Calculations on the (101) surface plane of La₂Pt₄Al₃ (space group Cmce) with r2SCAN yield a vacuum work function of 3.85 eV.
Calculations on Li6TlIn3 (space group P21/m) with r2SCAN yield a spin polarization of the current (negative for minority spin) of 0.00 %, a smallest principal plasma frequency of 4.10 eV, a highest Drude plasma frequency along any direction of 5.18 eV, a ρλ product of 18.9 10⁻¹⁶ Ω m², a product of bulk resistivity and mean free path along the most favourable axis of 15.1 10⁻¹⁶ Ω m² and a resistivity times electron mean free path along the axis where the product is largest of 23.4 10⁻¹⁶ Ω m².
Experimentally, ZnAs (Pbca) has a thermal conductivity of 2 W/(m K) (295 K, total conductivity measured at 2-400 K). With Boltzmann equation in the hybrid HSE06, we obtain for CdSb-type ZnAs (temperature: 300) an orientationally averaged κph at T = 300 K from the BTE with HSE06 force constants of 3.20 W m⁻¹ K⁻¹, a smallest principal value of the HSE06 BTE lattice thermal conductivity tensor at 300 K of 2.86 W m⁻¹ K⁻¹, a lattice thermal conductivity anisotropy ratio κ_max/κ_min at 300 K (BTE, HSE06) of 1.21, an average phonon linewidth-to-frequency ratio at 300 K from the Boltzmann transport equation with HSE06 of 3.60 % and a coherence fraction κC/κL at 300 K (HSE06, BTE) of 6.43 %.
Calculations on BaGe₂O₅ (space group Cmce) (temperature: 600, bands: hse06, doping: 19) with Boltzmann transport at a constant relaxation time (r2SCAN's bands fitted to HSE06's, with spin-orbit coupling) yield a S (ne = 10¹⁹ cm⁻³, T = 600 K, constant τ) of -249 μV K⁻¹, a conductivity effective mass m*c for 10¹⁹ cm⁻³ n-type doping at 600 K of 0.34 m₀, a Nv*K* for 10¹⁹ electrons/cm³ at T = 600 K of 1.0, an n-type PF_max (600 K, τ = 10 fs) of 7.2 μW/(cm K²), a maximum n-type power factor along the best axis at 600 K (τ = 10 fs) of 8.3 μW/(cm K²) and a ratio of the maximum n-type power factor along the best axis to the worst-axis power factor at the same carrier concentration and 600 K of 1.6.
With HSE06, we obtain for GdCuS₂ (space group P2₁/c) a calculated Eg^dir of 2.19 eV and a calculated band gap including spin-orbit coupling of 2.19 eV.
With r2SCAN, we obtain for Pd₃Zn (space group I4/mmm) a principal plasma energy ratio ħω_p,mid/ħω_p,max of 1, a fraction of incident solar radiation absorbed by a flat surface of 37 %, a daylight transmittance at a film thickness of 10 nm of 21 %, a −Re(ε)/Im(ε) at a wavelength of 532 nm of 0.392, a 532 nm reflectivity of 61 % and a polarization-dependent reflectance difference (532 nm) of 4 points.
Calculations on Dy₄Bi₃Te (space group I4/mmm) with r2SCAN yield a r2SCAN plasma frequency of 3.40 eV, a r2SCAN resistivity of a square wire of width 8 nm at 300 K of 45.0 μΩ·cm, an electrical resistivity due to phonon scattering at 77 K, calculated with Ziman's formula and the r2SCAN functional of 5.13 μΩ·cm, a r2SCAN Drude scattering time τ at 300 K of 16.8 fs, a r2SCAN phonon-limited TCR at 300 K of 0.345 % per K and a ratio of the largest to the smallest principal resistivity calculated with r2SCAN of 1.01.
Calculations on As₂OSe₂ (space group P1̄) with perturbation theory (r2SCAN) yield an optical dielectric constant (AMSET input) of 8.4.
Calculations on the (110) surface plane of Sc₆Ni₂In (space group Immm) (treated as non-magnetic) with r2SCAN yield a vacuum work function of 3.72 eV.
Calculations on Ta₂PdAl₃ (space group P6₃/mmc) with PBEsol yield a magnetic moment per atom of 0.00 μB per atom.
As measured, LuNiO3 (P21/c) has an ordered moment of 0.7 μB (monoclinic P21/n, for Ni, smaller-moment Ni site, charge-ordered). With r2SCAN+U, we obtain for LuNiO₃ perovskite (space group P2₁/c) a maximum atomic magnetic moment μ_max of 1.49 Bohr magnetons, a saturation magnetisation μ_0M_s of 0.23 T and an energy of the lowest non-ferromagnetic order relative to the ferromagnetic state of 24 meV per magnetic atom.
Calculations on Ge₃Te₄ (space group R3̄m) with rev-vdW-DF2 yield a density ρ of 6.27 g/cc, an E_hull (compound itself excluded from the hull) of 30 meV per atom and a DOS at the Fermi level of 0.64 per eV per atom.
With Boltzmann equation in r2SCAN+rVV10, we obtain for CsK₂SnTe₃ (space group P2₁/c) a proportion of κL due to wave-like phonon tunnelling at 300 K (Boltzmann equation, r2SCAN) of 52.00 %, a max/min LTC anisotropy at 300 K (DFT-r2SCAN + BTE) of 1.27, a κ_lat along the lowest-conductivity axis (T = 300 K, BTE, r²SCAN) of 0.19 W m⁻¹ K⁻¹, a mean phonon Γ/ω at 300 K (r2SCAN BTE) of 7.10 % and an average κ_lat (r2SCAN+vdW, 300 K) of 0.22 W m⁻¹ K⁻¹.
With Boltzmann equation in the hybrid HSE06, we obtain for Gd₃CuO₆ (space group P1̄) (temperature: 300) an average phonon linewidth-to-frequency ratio at 300 K from the Boltzmann transport equation with HSE06 of 2.69 % and a coherence fraction κC/κL at 300 K (HSE06, BTE) of 13.24 %.
Calculations on BaY2Se4 (space group Pnma) with r2SCAN yield a magnetic moment per atom of 0.00 μB per atom.
With Boltzmann equation in r2SCAN+U, we obtain for GdCu₆O₈I (space group Fm3̄m) (remark: without scattering by electrons or spins; metallic, and in good metals electrons carry most of the heat; the lattice part leaves out scattering by electrons, so may be too high) a ratio of maximum to minimum directional lattice thermal conductivity at 300 K from the Boltzmann transport equation with r2SCAN+U of 1.00, a lattice thermal conductivity along the least conductive direction at 300 K (BTE, r2SCAN+U) of 11.24 W m⁻¹ K⁻¹ and a r2SCAN+U direction-averaged lattice thermal conductivity κL at 300 K of 11.24 W m⁻¹ K⁻¹.
With r2SCAN, we obtain for CrRu₃ (space group P6₃/mmc) a modulus of elasticity in shear of 147 GPa and a Young's modulus of 368 GPa.
Calculations on luzonite Ga3AlAs4 (space group P-43m) with r2SCAN yield a V/N of 22.8 A^3/atom.
With r2SCAN+rVV10, we obtain for Sc₅Se₆ (space group C2/m) a magnetic moment per atom of 0.00 μB per atom.
With HSE06, we obtain for LuYO₂(O₂) (space group P3m1) a formation energy of -2.93 eV per atom.
Calculations on Ti3GeO8 (space group Cmmm) with r2SCAN (remark: without LO-TO splitting) yield a highest-frequency Γ mode without LO–TO splitting of 817 cm⁻¹.
With Boltzmann equation in the hybrid HSE06, we obtain for Cu₃VTe₂Se₂ (space group Cmm2) (temperature: 300) an orientationally averaged κph at T = 300 K from the BTE with HSE06 force constants of 4.51 W m⁻¹ K⁻¹, a smallest principal value of the HSE06 BTE lattice thermal conductivity tensor at 300 K of 4.34 W m⁻¹ K⁻¹, a lattice thermal conductivity anisotropy ratio κ_max/κ_min at 300 K (BTE, HSE06) of 1.07, an average phonon linewidth-to-frequency ratio at 300 K from the Boltzmann transport equation with HSE06 of 1.44 % and a coherence fraction κC/κL at 300 K (HSE06, BTE) of 1.06 %.
With r2SCAN+rVV10, we obtain for CsBe₄P₃ (space group P4/mmm) a magnetic moment per atom of 0.00 μB per atom.
With HSE06, we obtain for Sr₃W₂O₉ (space group C2/c) a V/N of 13.0 A^3/atom.